First-principles data

wurtzite CdTe (space group P63mc)
functional: r2SCAN+rVV10
volume: 34.6 Å³/atom
experimental value: CdTe (F-43m): volume = 34.01 Å³/atom (diffraction)

ordered AgBr0.2I0.8 (space group #139)
functional: r2SCAN
volume: 27.9 Å³/atom

Rb2PbZnF6 (space group #225), under 5 GPa pressure
functional: vdW-DF
volume: 17.3 Å³/atom

Mg5ZnO6 (space group #164), under 10 GPa pressure
functional: r2SCAN
volume: 8.9 Å³/atom

YCoGa5 (space group #123)
functional: LDA
volume: 16.2 Å³/atom

Ti2InN (space group #12)
functional: LDA
volume: 13.7 Å³/atom

AuGa7 (space group Fm-3m)
functional: HSE06
volume: 18.1 Å³/atom

BaS3 (space group #113), (001)-plane biaxial strain: +1.5%
functional: vdW-DF-C09
volume: 24.4 Å³/atom
experimental value: unstrained BaS3 (P21212): volume = 24.16 Å³/atom (diffraction)